Computed values

Co2C (dicobalt carbide) (Pnnm), -2.4% uniaxial strain along [100] | PBEsol+DMFT | calculated VBM–CBM gap: 0.00 eV
NaBO2 (C2/c) | PBEsol0 | calculated VBM–CBM gap: 7.45 eV
PoCl (C2/m) | r2SCAN+D3(BJ)-ATM | calculated VBM–CBM gap: 0.68 eV
CsNaMg2As2 (P4mm), on the lattice of CsNaMg2P2 | DFT-HSE06 | calculated VBM–CBM gap: 1.52 eV
TiTa4Mo (C2/m), +1.5% uniaxial strain along [100] | DFT-r2SCAN | calculated VBM–CBM gap: 0.00 eV
V2TiSiC4 (P3m1) | DFT-HSE06 | calculated VBM–CBM gap: 0.00 eV
WSe2 (tungsten diselenide) (R-3m) | sX-LDA | calculated VBM–CBM gap: 0.00 eV; vs experiment: WSe2 (2H, P63/mmc): band gap 1.3 eV (time-resolved ARPES)
HfCoCuAl (Pmm2), on the lattice of TiCoCuAl | SOGGA | calculated VBM–CBM gap: 0.00 eV
CsLiO (P4/nmm) | DFT-HSE06 | calculated VBM–CBM gap: 2.90 eV
In4Se3S (R3m), +1% uniaxial strain along [11-20] | DFT (LDA) | calculated VBM–CBM gap: 0.28 eV
GaAsO3 (R3m) | DD-RSH-CAM+SOC | calculated VBM–CBM gap: 5.84 eV
VTa3 (P4/mmm), on the lattice of VW3 | MS2 | calculated VBM–CBM gap: 0.00 eV
BaIrSiO6 (P312) | HSE03 (remark: doubtful) | calculated VBM–CBM gap: 0.71 eV
K4SeTe (P4/mmm) | GW (G₀W₀@r2SCAN) | calculated VBM–CBM gap: 3.77 eV
LaNb2Ru3 (P4/mmm), +2.4% biaxial strain in the (100) plane | DFT-HSE06 | calculated VBM–CBM gap: 0.00 eV
FeRh2In (P4/mmm), at 6 GPa | vdW-DF2 | calculated VBM–CBM gap: 0.00 eV